Computed values

Crystal; Space group; System; Theory; Average volume per atom [Å³/atom]; experiment
Ni6NbGe6; P6/mmm, No. 191; -; MACE-MPA-0 (machine-learned potential); 13.5; -
AuSbO2; R-3m; -2% biaxial strain in the (0001) plane; MS1; 17.1; -
Ti3Se4; P63/m, No. 176; -; PET-OMat-S (machine-learned potential); 21.8; -
Ni4SiGe3; Pm, No. 6; (010) biaxial strain, ε = +1.5%; GGA-PBEsol; 12.9; -
Ag2Pt9Cr; P4/mmm, No. 123; FM spin arrangement; GGA-PBEsol; 15.0; -
Cu2Ag4Au3Sb3; P3m1, No. 156; -; r2SCAN meta-GGA; 19.2; -
Al2NbZr3C2; P3m1, No. 156; -; r2SCAN meta-GGA; 16.6; -
Lu2Si2O7; C2/m, No. 12; at 1.5 GPa; r2SCAN+D3(BJ)-ATM; 12.4; Lu2Si2O7 (C2/m) at ambient pressure: volume 12.51 Å³/atom (293 K, diffraction)